1. Al2NP [R-3m], S substituting for P, 1 in 7: DFT-PBE substitution energy E_sub -0.67 eV
2. ZnSiO3 [Imm2], neutral Zn vacancy, 30-atom cell: RPBE net spin magnetic moment per cell 2 μB, highest spin moment of any atom 0.259 μB
3. ordered Sn0.5Ge0.25Si0.25O2 [Pm, no. 6]: DFT-PBEsol incompressibility 220 GPa
4. bcc In, (1 1 1)-oriented surface, 7.7 Å thick: WC (remark: doubtful: it includes the strain energy of another functional's geometry) γ_surf 0.45 J/m2; vs measured: In (phase not stated): mean surface energy 0.674 J/m² (high temperature, printed temperature unit doubtful)
5. ZrNbFe4 [F-43m]: DFT-PBE cell parameter a 6.913 Å
6. HfGeO4 [I41/a]: DFT-PBEsol volume per atom 10.2 Å³ per atom; vs measured: volume 10.34 Å³/atom (diffraction)
7. WSe2 [P63/mmc, no. 194], neutral vacancy on the W sublattice, -1.2% biaxial strain in the (0001) plane, 24-atom supercell: PBE+D3(BJ) average outward displacement of the defect's nearest neighbors -0.058 Å, maximum change in position of a host atom 0.059 Å
8. chalcopyrite MgSiAs2, Ge at the As position, 1 in every 16 substituted: vdW-DF2 net spin magnetic moment per cell 1 μB, highest spin moment of any atom 0.465 μB
9. Hf2Zr2CN3 [P-3m1, no. 164], (11-20)-oriented surface, 4.7 Å thick: DFT-PBEsol work function φ 3.65 eV
10. CdSiCS [P3m1, no. 156], (11-20)-oriented surface, 6.7 Å thick: DFT-PBEsol computed min. direct gap 1.202 eV
11. ordered Si0.5Ge0.3Sn0.2 [Imm2, no. 44]: GFN1-xTB (tight binding) volume per atom 24.5 Å³ per atom
12. MgSn2O3 [Cmc21, no. 36], 2D form, 2-layer: PBE+D3(BJ) computed min. direct gap 1.675 eV
13. Zr2CN [P4/mmm, no. 123]: PW91 volume per atom 12.6 Å³ per atom
14. ordered Ge1.5Si1.5N4 [Pm, no. 6]: DFT-HSE06 computed largest spacing between adjacent energy levels near the Fermi level 4.909 eV, computed E_LUMO − E_HOMO 4.909 eV
15. TaVP2 [C2, no. 5]: DFT-PBEsol cell parameter a 4.584 Å, length of lattice vector b 10.94 Å, unit-cell parameter c 7.200 Å, β (conventional cell) 108.1 degrees
16. TiWMo2Al12 [P-1]: PET-OMat-S (machine-learned potential) incompressibility 132 GPa
17. VRuO4 [P21/c, no. 14], (0 1 0)-oriented surface, 4.7 Å thick: DFT (LDA) density of electronic states g(E) within roughly 0.2 eV on either side of the Fermi level 0.682 states/eV per atom
18. Ga6AsN5 [P31m, no. 157]: DFT-PBEsol density 6.073 g/cm^3, average distance from each atom to its closest neighbor 1.991 Å, cell parameter a 5.742 Å, unit-cell parameter c 5.394 Å, N–neighbour distance averaged over the 4 closest atoms 1.978 Å, As–neighbour distance averaged over the 4 closest atoms 2.349 Å
19. FeMoSi2, (001) film, about 9 Å thick (on the ordered crystal's own axes), with Cr for the outermost Mo: DFT-r2SCAN magnetic moment per atom 0.88 μ_B/atom
20. TiPtSe2Te2 [Pm, no. 6]: rev-vdW-DF2 density of electronic states g(E) within roughly 0.4 eV on either side of the Fermi level 0.271 states/eV per atom
21. ZrTe2 [P-3m1], sheet, 1 layer: DFT (LDA) work function φ 5.10 eV
22. ordered Cd0.5Zn0.5O [P4/mmm, no. 123]: DFT (LDA) (remark: doubtful) density of electronic states g(E) within roughly 0.4 eV on either side of the Fermi level 0.045 states/eV per atom
23. YScTa2O8 [P1, no. 1]: DFT-r2SCAN (remark: doubtful: it includes the strain energy of another functional's geometry) mixing energy relative to YTaO4 and ScTaO4 in the P21 structure 8.400 meV atom⁻¹
24. ordered YSc0.5In0.5N2 [Pmmm, no. 47], C at the N position (next to 2 In, 2 Sc and 2 Y), 1 in every 16 substituted: DFT-PBE cell parameter a 3.399 Å, length of lattice vector b 4.759 Å, unit-cell parameter c 6.776 Å, mean distance between the dopant and its 6 nearest neighbours 2.397 Å, volumetric strain based on volume per atom 0.740 %